* Hf2GeSiO8 (Cmmm, orthorhombic): PBE lowest optical-branch frequency at the BZ center (negative for an imaginary mode) 68.41 cm-1
* In2PAs (Pm), Pm order with 56% unlike pairs: HSEsol theoretical energy gap 0.84 eV
* BiScInI (P-6m2, hexagonal): r²SCAN DOS near E_F (about ±0.2 eV) 0.576 states/eV per atom
* Co3Fe (P-3m1, trigonal), P-3m1 ordered phase, 25% dissimilar pairs: MACE-MPA-0 (machine-learned potential) bulk elastic modulus 150 GPa
* Ti2PtPdSi4 (Pm), -2% uniaxial strain along [010]: r²SCAN maximum first-shell Ti–neighbour separation r_max 2.932 Å, avg. transverse strain ε_T 0.990 %
* TaNb3P4 (Pm): MACE-MPA-0 (machine-learned potential) Voigt–Reuss–Hill shear modulus 43.61 GPa, VRH-averaged elastic modulus E 109.0 GPa
* LiBF4 (Cmcm): PBE electron effective mass 0.71 mₑ
* SnSi7C8 (P3m1): HSE06@PBE theoretical E_g^dir 3.249 eV
* ordered Sc0.5In0.5N (P4/mmm, tetragonal), under uniaxial strain of -1.5% in the [001] direction: PBEsol lattice parameter a 3.228 Å, lattice constant c 4.531 Å, mass per unit volume 6.606 g/cm^3, mean distance to the closest neighbouring atom 2.266 Å, shortest center-to-vertex distance in the In coordination polyhedron 2.266 Å, maximum first-shell In–neighbour separation r_max 2.282 Å
* ordered In0.5Ga0.5S (R3m, rhombohedral): SevenNet-l3i5+D3(BJ) (machine-learned potential) bulk elastic modulus 30 GPa
* cubic lead titanate, starting from the Pm-3m structure: PBE0 theoretical E_g^dir 3.472 eV
* PtCo2Si6 (Immm, orthorhombic): SevenNet-l3i5 (machine-learned potential) V/N 13.7 Å^3/atom
* bismoclite (bismuth oxychloride): CHGNet 0.3.0+D3(BJ) (machine-learned potential) V/N 18.4 Å^3/atom; vs experiment: volume 18.52 Å³/atom (diffraction)
* cesium hexabromostannate (Fm-3m, cubic), in the unit cell of Cs2SnCl6: SCAN theoretical E_g^dir 1.407 eV
* ordered In0.2Ga0.8Sb (R3m, rhombohedral): r²SCAN V/N 30.2 Å^3/atom
* CuNa2CsS2 (P4mm, tetragonal): HSEsol theoretical E_g^dir 1.531 eV
* Sn3SSe2 (P-3m1, trigonal), pressurized to 1.5 GPa: PBEsol lowest optical-branch frequency at the BZ center (negative for an imaginary mode) 57.59 cm-1
* GaB5N3P3 (P3m1, trigonal), pressurized to 4.5 GPa: r2SCAN+D3(BJ) lattice parameter a 2.754 Å, lattice constant c 17.20 Å, mass per unit volume 3.804 g/cm^3, mean distance to the closest neighbouring atom 1.729 Å, shortest center-to-vertex distance in the B coordination polyhedron 1.540 Å, maximum first-shell B–neighbour separation r_max 1.885 Å
* AlGa5N6 (P31m, trigonal), under uniaxial strain of -2% in the [11-20] direction: PBE theoretical energy gap 2.04 eV
* Ca2CdGe (Fmmm), +1% uniaxial strain along [001]: PBE V/N 25.9 Å^3/atom
* Ni6Rb2O7 (Pnnm, orthorhombic): r²SCAN theoretical k-mesh bandgap (can be wider than the actual bandgap, values under 0.1 eV given as 0) 0.90 eV
* Al2Ga3InN6 (Cm, monoclinic), biaxial ε_∥ = -3%, (010) plane: PET-OMat-S (machine-learned potential) E_strained − E_unstrained 23.41 meV per atom, average of the two in-plane principal stresses (tension taken as positive) -10.37 GPa
* Ga2BiLaO6 (P4/mmm, tetragonal), pressurized to 10 GPa: PBE0@PBE theoretical E_g^dir 5.200 eV
* PtCoRuSi6 (Imm2, orthorhombic), biaxial ε_∥ = +0.75%, (100) plane: LAK DOS near E_F (about ±0.2 eV) 0.169 states/eV per atom, E_strained − E_unstrained 1.449 meV per atom, average of the two in-plane principal stresses (tension taken as positive) 2.364 GPa
* Zn4S3O (Cm, monoclinic), biaxial ε_∥ = +2.4%, (010) plane: PBEsol+D3 hole conductivity effective mass (directional harmonic mean) 0.359 mₑ, E_strained − E_unstrained 8.980 meV per atom, average of the two in-plane principal stresses (tension taken as positive) 3.462 GPa
* stannite copper manganese tin sulfide (I-42m, tetragonal): HSEsol maximum atom-resolved spin moment 4.150 Bohr magnetons; vs experiment: ordered moment 4.28 μB (for Mn, at 2 K, by neutron diffraction, on a single crystal)
* NaLuSSe (I4_1md, tetragonal): r2SCAN+D3(BJ)-ATM electron effective mass 0.36 mₑ
* V2Zr4HfN7 (Cm, monoclinic), biaxial ε_∥ = +1%, (001) plane: PBEsol DOS near E_F (about ±0.4 eV) 0.432 states/eV per atom, E_strained − E_unstrained 3.618 meV per atom, average of the two in-plane principal stresses (tension taken as positive) 5.343 GPa
* GaSb3Te6, free-standing 2D crystal: HSE06 (remark: doubtful: the step to a band edge, which was taken from another method's bands, may not hold here) theoretical E_g^dir 0.754 eV
* ZrSSe, sheet, +1.6% biaxial strain in its plane: PBEsol hole conductivity effective mass (directional harmonic mean) 0.201 mₑ, E_strained − E_unstrained 5.150 meV per atom, avg. in-plane σ_2D (tension > 0) 1.315 N/m
* MoReO6 (Cmmm, orthorhombic), biaxial ε_∥ = +0.75%, (100) plane: PET-MAD-S 1.6 (machine-learned potential) E_strained − E_unstrained 2.218 meV per atom, average of the two in-plane principal stresses (tension taken as positive) 3.205 GPa
* V3Zr3C4 (P3m1, trigonal), in the unit cell of Zr3Ti3C4: PBEsol theoretical energy gap 0.00 eV